## NiBiSe [Pmn2₁]
LDA results
average volume per atom: 19.7 Å³/atom

## NiPdAu₂Sn₈ [I4/mmm]
r²SCAN results
average volume per atom: 23.3 Å³/atom

## LaPtGaN [P4/nmm]
BEEF-vdW results
average volume per atom: 18.2 Å³/atom

## dihafnium nitride (Hf₂N) [R-3m]
OFR2 results
average volume per atom: 15.2 Å³/atom

## rocksalt strontia, -0.8% uniaxial strain along [111]
PET-MAD-S 1.6 (machine-learned potential) results
average volume per atom: 17.2 Å³/atom
experiment: unstrained SrO (Fm-3m): volume = 14.99 Å³/atom (diffraction)

## HfNi2Cu [I-4m2]
SevenNet-l3i5 (machine-learned potential) results
average volume per atom: 13.5 Å³/atom

## CaPt₄Ag [F-43m]
GGA-PBEsol results
average volume per atom: 17.5 Å³/atom

## NbTiB₄ [P6/mmm]
GGA-PBEsol results
average volume per atom: 8.7 Å³/atom

## SnGe₄Si [P3m1]
GGA-PBEsol results
average volume per atom: 24.2 Å³/atom

## NaLi₃Sr₂O₄ [Cm]
GGA-PBEsol results
average volume per atom: 12.8 Å³/atom

## indium sulphide (In₂S₃) [Imm2]
r²SCAN results
average volume per atom: 26.7 Å³/atom
experiment: In2S3 (R-3c): volume = 21.83 Å³/atom (diffraction)

## HfTi₂O₆ [C2]
r²SCAN results
average volume per atom: 12.6 Å³/atom